Computed values

| Formula | Symmetry | Theory | Atomic volume [Å^3/atom] | observed |
|---|---|---|---|---|
| Ni₃Pt | #12 | DFT-PBEsol | 11.7 | - |
| magnesium orthosilicate | #164 | PBEsol0 | 10.2 | Mg2SiO4 (Pnma): volume = 10.33 Å³/atom (298 K, diffraction) |